Simulation summary

At the r2SCAN level, AlB2As3 (Imm2) shows a calculated smallest direct gap of 1.170 eV. At the HSE06 level, GeTiO$_{4}$ (Cc, #9) shows a calculated smallest direct gap of 6.131 eV. According to HSE06, α-PbO2-type SnO2 (Pbcn) (+2.4% biaxial strain in the (001) plane, other dimensions held) has a calculated smallest direct gap of 2.617 eV. When SnO2 (Pbcn) is measured, the band gap is 3.74 eV (film, optical transmission). At the r2SCAN level, CaO$_{3}$ (calcium oxide) (Aea2, #41) ((001) biaxial strain, ε = +1.5%) shows a calculated smallest direct gap of 2.954 eV. At the mBJ level, InAl3AsBi3 (Amm2) (on the lattice of InAl3AsSb3) shows a calculated smallest direct gap of 0.362 eV. At the HSEsol level, Pb$_{4}$SnTe$_{5}$ (lead tin telluride) (R$\bar{3}$m, #166) (-3% (0001) biaxial strain, out-of-plane dimension fixed) shows a calculated smallest direct gap of 0.715 eV. Measurements on Pb0.8Sn0.2Te (alloy, Fm-3m) find a band gap of 0.21 eV (300 K, p-type, electrolyte contact, near-surface region, capacitance-voltage extrapolation). At the GFN1-xTB (tight binding) level, wurtzite boron monophosphide (P6$_{3}$mc, #186) (uniaxially strained by +1.6% along [0001], zero transverse strain) shows a calculated smallest direct gap of 2.445 eV. Experimentally, BP (F-43m) has a smallest direct gap of 4.25 eV (film, photo- and electroreflectance). At the LDA (VWN) level, cubic LiK2AlCl6 (Fm-3m, cubic) (remark: doubtful: the result may owe much to the strain of another method's geometry) shows a calculated smallest direct gap of 3.904 eV. According to GW (G₀W₀@PBEsol), Rb$_{2}$PdF$_{2}$Cl$_{2}$ (Pmm2, #25) has a calculated smallest direct gap of 4.313 eV. According to DD-RSH-CAM, InGaAl2N4 (R-3m) (at 10 GPa) has a calculated smallest direct gap of 4.700 eV. At the GW (G₀W₀@HSE06) level, TlBiS2 (R3m) shows a calculated smallest direct gap of 1.215 eV. Measurements on TlBiS2 (R-3m) find a band gap of 0.4 eV. According to vdW-DF-cx, carborundum (Imm2, #44) (at 4 GPa) has a calculated smallest direct gap of 1.605 eV. In experiments on SiC (cubic, F-43m) at ambient pressure, the smallest direct gap is 6.0 eV (300 K). According to DD-RSH-CAM, calcium metastannate (Imma, #74) has a calculated smallest direct gap of 5.157 eV. At the HSE06 level, CaSrNF (R3m, #160) shows a calculated smallest direct gap of 2.708 eV. According to PBEsol, zinc metagermanate (Amm2, #38) (+2.4% strain applied along the [010] axis) has a calculated smallest direct gap of 1.356 eV. According to DD-RSH-CAM, In$_{2}$ZrF$_{6}$ (indium zirconium fluoride) (P$\bar{3}$m1, #164) has a calculated smallest direct gap of 5.696 eV.